{"compound": "BaCuSi", "space_group": "P63/mmc, No. 194", "method": "rev-vdW-DF2", "net moment [μB per atom]": 0.00}
{"compound": "L12 TiPt3", "method": "DFT (r2SCAN)", "net moment [μB per atom]": 0.00}
{"compound": "NaNi3S3", "space_group": "P63/m", "method": "r²SCAN+rVV10", "net moment [μB per atom]": 0.00}
{"compound": "Na3GaF6", "space_group": "P21/c", "method": "DFT (r2SCAN)", "net moment [μB per atom]": 0.00}
{"compound": "RbDyO2", "space_group": "R-3m, No. 166", "method": "DFT (r2SCAN)", "remark": "4f moments left out", "net moment [μB per atom]": 0.00}
{"compound": "Sc2C", "space_group": "P-3m1, No. 164", "method": "DFT (PBEsol)", "net moment [μB per atom]": 0.00}
{"compound": "CuHg2AlS4", "space_group": "I-4, No. 82", "method": "DFT (r2SCAN)", "net moment [μB per atom]": 0.00}
{"compound": "GdAgSn", "space_group": "P63mc, No. 186", "method": "DFT (r2SCAN)", "net moment [μB per atom]": 0.00}
{"compound": "LuPtSi2", "space_group": "Cmcm", "method": "DFT (r2SCAN)", "net moment [μB per atom]": 0.00}
{"compound": "Fe2Ni", "space_group": "Cmcm, No. 63", "method": "DFT (r2SCAN)", "net moment [μB per atom]": 2.19}
{"compound": "W2SiB2", "space_group": "Cmmm, No. 65", "method": "DFT (r2SCAN)", "net moment [μB per atom]": 0.00}
{"compound": "Ti6CrRh5", "space_group": "Cmmm, No. 65", "method": "DFT (r2SCAN)", "net moment [μB per atom]": 0.00}
{"compound": "Sr3MgGeN4", "space_group": "Pnna, No. 52", "method": "DFT (r2SCAN)", "net moment [μB per atom]": 0.00}
{"compound": "SrMgV(PO4)2", "space_group": "P-1, No. 2", "method": "r²SCAN+U", "net moment [μB per atom]": 0.00}
{"compound": "antiperovskite Mn3PdN", "method": "DFT (r2SCAN)", "net moment [μB per atom]": 0.00}
{"compound": "Ta2V3Ge", "space_group": "P63/mmc", "method": "DFT (r2SCAN)", "net moment [μB per atom]": 0.00}
{"compound": "RbNb2PS10", "space_group": "Pc", "method": "HSEsol", "net moment [μB per atom]": 0.00}
{"compound": "Tb3Ni13B2", "space_group": "P6/mmm, No. 191", "method": "r²SCAN+rVV10", "remark": "4f moments left out; the magnetic order is undecided", "net moment [μB per atom]": 0.00}
{"compound": "KNb7O9", "space_group": "P4/mmm, No. 123", "method": "DFT (r2SCAN)", "net moment [μB per atom]": 0.00}
{"compound": "Co2TiSi", "space_group": "Fm-3m, No. 225", "method": "DFT (r2SCAN)", "net moment [μB per atom]": 0.50, "measured": "saturation moment per atom 0.49 μB (L2_1 Heusler, 5 K, SQUID magnetometry)"}
{"compound": "Ti3PdC2", "space_group": "P63/mmc, No. 194", "method": "DFT (r2SCAN)", "net moment [μB per atom]": 0.00}
{"compound": "Pd6Se", "space_group": "Pnma, No. 62", "method": "r²SCAN+rVV10", "net moment [μB per atom]": 0.00}
{"compound": "In2TeS4", "space_group": "I4/m", "method": "DFT (r2SCAN)", "net moment [μB per atom]": 0.00}
{"compound": "GaAlTe3", "space_group": "Cc, No. 9", "method": "hybrid DFT (HSE06)", "net moment [μB per atom]": 0.00}